DFT results

Within r²SCAN, Li2Sr6SbAsO12 in R-3, No. 148 (+1.6% biaxial (11-20) strain at constant perpendicular cell length) is found to have an average nearest-neighbor distance ⟨dNN⟩ of 2.105 Å, a shortest As nearest-neighbour distance of 1.877 Å and a distance from As to its farthest first-shell neighbor of 1.881 Å.

Within LAK, GeSb2S4 in R3m, No. 160 (-0.5% uniaxial strain parallel to [0001]) is found to have a conduction-band effective mass of 0.28 m_e.

Within MACE-MPA-0 (machine-learned potential), ordered In0.25Sc0.75N in P-6m2, No. 187 (sheared by +0.75% between the [11-20] and [0001] axes) is found to have an E_strain of 0.253 meV/atom and a shear stress of 0.784 GPa.

Within GGA-PBEsol, L12 PtNi3 (keeping the PtCu3 lattice) is found to have a bulk modulus B of 180 GPa.

Y2InGaO6 in P-6m2, No. 187 (under biaxial strain of -0.5% in the (10-10) plane) was studied in GGA-PBEsol, where its conduction-band effective mass equals 0.38 m_e.

In2NCl in Pmn21 was studied in LDA (remark: doubtful), where its mh* (harmonic average over directions) equals 1.508 m_e.

SnSbBr in P3m1 was studied in optB88-vdW, where its ⟨vF⟩ equals 3.744 10⁵ m/s.

Within PBE+D3(BJ), MoSeTe in P6_3mc, No. 186 (under biaxial strain of +1% in the (0001) plane) (remark: doubtful) is found to have a total (electronic + ionic) dielectric constant of 17.6.

ordered Si0.5Ge0.5 in Imm2, No. 44 was studied in GFN1-xTB (tight binding), where its VRH shear modulus G equals 29.17 GPa, its modulus of elasticity (Hill average) equals 77.04 GPa, its Poisson's ratio (Voigt–Reuss–Hill average) equals 0.320, its Vickers hardness predicted by an empirical model equals 4.405 GPa, its aggregate compressional wave velocity VP equals 5.662 km s⁻¹ and its aggregate shear-wave velocity VS equals 2.911 km s⁻¹.

Within r²SCAN, orthorhombic disilver sulfate (under biaxial strain of -3% in the (100) plane) is found to have a conduction-band effective mass of 0.47 m_e.

ordered Hf0.75Ti0.25S2 in P2/m, No. 10 was studied in SevenNet-l3i5+D3(BJ) (machine-learned potential) (remark: without LO-TO splitting), where its highest-frequency Γ mode without LO–TO splitting equals 352 cm⁻¹.

K2P4S7 in C2/c was studied in GGA-PBEsol, where its mean atomic volume equals 24.0 Å³/atom.

ordered In0.5Al0.5Sb in R3m, No. 160 (keeping the InGaSb2 lattice) was studied in PET-OMat-S (machine-learned potential), where its VRH shear modulus G equals 21.57 GPa, its modulus of elasticity (Hill average) equals 55.41 GPa, its C11 equals 76.23 GPa, its C12 equals 29.17 GPa, its C13 equals 23.52 GPa and its C33 equals 80.98 GPa.

MoCo3 in Pm-3m, No. 221 (keeping the NbCo3 lattice) was studied in PET-OMat-S (machine-learned potential), where its bulk modulus B equals 182 GPa.

InAlAsSb in R3m (-1.5% uniaxial strain along [0001], other dimensions held) was studied in GGA-PBEsol (remark: doubtful: the gap is so narrow that the bands may be crossed or inverted), where its calculated energy gap equals 0.03 eV.

Within PBE+D3(BJ), VZrSSe3 in P3m1, No. 156 is found to have a crystal density of 5.440 g cm⁻³, an average nearest-neighbor distance ⟨dNN⟩ of 2.545 Å, a unit-cell edge length a of 3.534 Å, a lattice parameter c of 11.60 Å and a mean Zr-site bond distance (CN = 6) of 2.593 Å.

In4S3Te3 in C2/m was studied in r2SCAN+rVV10, where its shortest Te nearest-neighbour distance equals 2.802 Å and its distance from Te to its farthest first-shell neighbor equals 3.098 Å.

Within r²SCAN, TlBiCr2O6 in Pmm2, No. 25 is found to have a total magnetic moment per atom of 0.40 μ_B/atom.

rock-salt HfC in Fm-3m was studied in GGA-PBE, where its mean density of states in a window of roughly ±0.2 eV centred on EF equals 0.141 states/eV per atom, its VRH shear modulus G equals 184.1 GPa, its modulus of elasticity (Hill average) equals 439.1 GPa, its C11 equals 505.8 GPa, its C12 equals 103.7 GPa and its C44 equals 173.6 GPa. Experiment gives HfC (Fm-3m) a shear modulus of 193 GPa (300 K), a Young's modulus of 410 GPa (reference value at or below room temperature), a C11 of 500 GPa, a C12 of 114 GPa (B1 NaCl, 298 K) and a C44 of 180 GPa (B1 NaCl, 298 K).

P2TeO8 in Pnnm (+4.5% biaxial strain in the (001) plane) was studied in GGA-PBE, where its distance from O to its farthest first-shell neighbor equals 1.620 Å and its εzz (z normal to the (001) plane) equals -1.686 %.

Ir2MnF12 in I-42d, No. 122 was studied in PBE+U, where its highest spin magnetic moment among all atomic sites equals 4.660 Bohr magnetons.

YInGa4N6 in Cm, No. 8 (under biaxial strain of +2.4% in the (010) plane) was studied in HSE06@PBE, where its calculated minimum direct band gap equals 2.244 eV.

A free-standing 2D crystal of SnBiSbTe4 was studied in GGA-PBEsol, where its CBM depth below vacuum equals 4.50 eV.

Within HSE, wurtzite gallium mononitride is found to have a calculated minimum direct band gap of 3.227 eV. In experiments on it, the band gap is 3.5 eV (wurtzite, 300 K).